Benchmark for EuAg5 (P6/mmm)

### Lattice constant c
| source | value | notes |
|---|---|---|
| PBE | 4.694 Å | calculated |
| PBEsol | 4.58 Å | calculated |
| expt. | 4.644 Å | diffraction |

### Volume
| source | value | notes |
|---|---|---|
| PET-OMat-S (machine-learned potential) | 21.88 Å³/atom | calculated |
| PBEsol | 20.31 Å³/atom | calculated |
| r2SCAN | 21.2 Å³/atom | calculated |
| PBE | 21.79 Å³/atom | calculated |
| MACE-MPA-0 (machine-learned potential) | 22.23 Å³/atom | calculated |
| expt. | 21.17 Å³/atom | diffraction |

### Lattice constant a
| source | value | notes |
|---|---|---|
| PBEsol | 5.535 Å | calculated |
| PBE | 5.671 Å | calculated |
| expt. | 5.62 Å | diffraction |